Task: estimate the r2SCAN+rVV10 result for NaLi2Ti4Nb4Ga9 (P4/nmm).
Answer: heat of formation -0.4 eV/atom

Q: What does r2SCAN give for the (130) surface of Zr4N5H (I4) (remark: on (130), N next to Zr, H to N)?
A: The E_ads(dissociated NH3, adjacent fragments, r2SCAN) is -1.24 eV.

Q: What does r2SCAN give for Ta5GeB2 (I4/mcm)?
A: The atomic volume is 14 Å³ per atom.

Q: What does HSE06 give for Sc2O2S (P63/mmc)?
A: The calculated bandgap is 3.2 eV.

Task: estimate the evGW0 from r2SCAN result for RhIn3O6 (#206).
Answer: E_g^dir (evGW₀) 2.19 eV

Task: estimate the r2SCAN result for interstitial H in Gd2O3 (Ia-3).
Answer: interstitial hydrogen binding energy -1.98 eV, volume occupied by a single inserted H atom 5.1 Å³ and change in total cell magnetisation on addition of one hydrogen atom 1 μ_B

Task: estimate the r2SCAN result for a (111)-oriented surface of cubic double perovskite WZnBa2O6.
Answer: E_surf 1.0 J/m²

Task: estimate the r2SCAN+D4 result for ThI2Br2 (#12).
Answer: heat of formation -1.7 eV/atom

Q: What does r2SCAN+U give for YSbO3 (#148)?
A: The net magnetic moment μ is 0.0 μB/atom.

Q: What does r2SCAN give for a (102)-oriented surface of TaMg2BO6 (#62)?
A: The E_surf is 1.2 J/m².

Q: What does r2SCAN give for Ta2Hg2O7 (#15)?
A: The atomic volume is 13 Å³ per atom.

Task: estimate the r2SCAN result for Cu11IrNi14Co18 (#160).
Answer: atomic volume 11 Å³ per atom

Task: estimate the r2SCAN with the RPA's correction result for ZnPt2Li (#225).
Answer: RPA-corrected average energy of a set of vacancies 1.38 eV

Task: estimate the r2SCAN+rVV10 result for a (101)-oriented surface of MgNa2SiTe4 (#82) (remark: perhaps lowered by a distortion).
Answer: E_surf 0.3 J/m²

Task: estimate the r2SCAN result for CaSb2O6 (#193).
Answer: atomic volume 14 Å³ per atom
Measurements on CaSb2O6 (P-31m) find a volume of 13.27 Å³/atom (294 K, diffraction).

Task: estimate the r2SCAN result for InW2Ta3 (#129).
Answer: calculated density 15.35 g/cm^3, energy above the convex hull of competing phases 40 meV per atom, atomisation energy per atom 7.07 eV/atom and density of states at the Fermi energy 0.76 per eV per atom

Task: estimate the r2SCAN result for a (212)-oriented surface of GaHg2Ta (#123).
Answer: E_surf 0.6 J/m²

Task: estimate the r2SCAN result for UGdLaO6 (#44).
Answer: G-modulus 42 GPa and Young modulus 116 GPa

Q: What does r2SCAN+rVV10 give for B4AsP3 (#186)?
A: The atomic volume is 12 Å³ per atom.

Task: estimate the r2SCAN result for Ni3IrPt2 (P3m1).
Answer: calculated density 15.92 g/cm^3, energy above the convex hull of competing phases 83 meV per atom, atomisation energy per atom 5.42 eV/atom and density of states at the Fermi energy 0.72 per eV per atom

Q: What does r2SCAN+rVV10 give for GaScTe3 (#160)?
A: The net magnetic moment μ is 0.0 μB/atom.

Q: What does r2SCAN give for a (110)-oriented surface of RuNi (#59)?
A: The E_surf is 2.4 J/m².

Q: What does RPBE give for a (100)-oriented surface of monoclinic CoSb2 (#14) (slab: large)?
A: The RPBE-calculated hydrogen adsorption energy ΔE_H* is -0.01 eV, the RPBE-calculated sulfur adsorption energy ΔE_S* is -0.20 eV and the RPBE adsorption energy difference E_ads(H) − E_ads(S) is 0.19 eV.

Q: What does r2SCAN give for a (10-2)-oriented surface of NbZr3P8 (#6)?
A: The E_surf is 1.2 J/m².

Q: What does r2SCAN+rVV10 give for Ti20S21 (#44)?
A: The calculated density is 4.42 g/cm^3, the energy above the convex hull of competing phases is 32 meV per atom, the atomisation energy per atom is 5.64 eV/atom and the density of states at the Fermi energy is 0.17 per eV per atom.

Q: What does r2SCAN (on a learned potential's structures, which DFT didn't relax again where its forces were small, with any size correction from that potential's own relaxations) give for La2Ca3Te2O12 (#14) (ion: Cu, by: interstitial, directions: 1)?
A: The lowest energy barrier for long-range migration of interstitial Cu is 1.60 eV.

Task: estimate the r2SCAN+U with 0 eV on Fe result for GaFeCdSrO5 (#19) (u: Fe 0).
Answer: ΔG(*OH) -0.05 eV

Q: What does r2SCAN give for a (110)-oriented surface of NiCoMnGe (#216)?
A: The E_vac − E_F is 4.6 eV.

Task: estimate the r2SCAN result for a (001)-oriented surface of Ge34Sb5 (#2).
Answer: adsorption energy of intact H2O (r²SCAN) -0.45 eV

Q: What does r2SCAN give for TlRu2As2 (#139)?
A: The atomic volume is 22 Å³ per atom.

Q: What does r2SCAN give for BiHf17Sn6O48 (C2)?
A: The heat of formation is -3.2 eV/atom.

Q: What does r2SCAN+rVV10 give for a (110)-oriented surface of AgMg3PdP3O12 (#15)?
A: The E_surf is 0.9 J/m².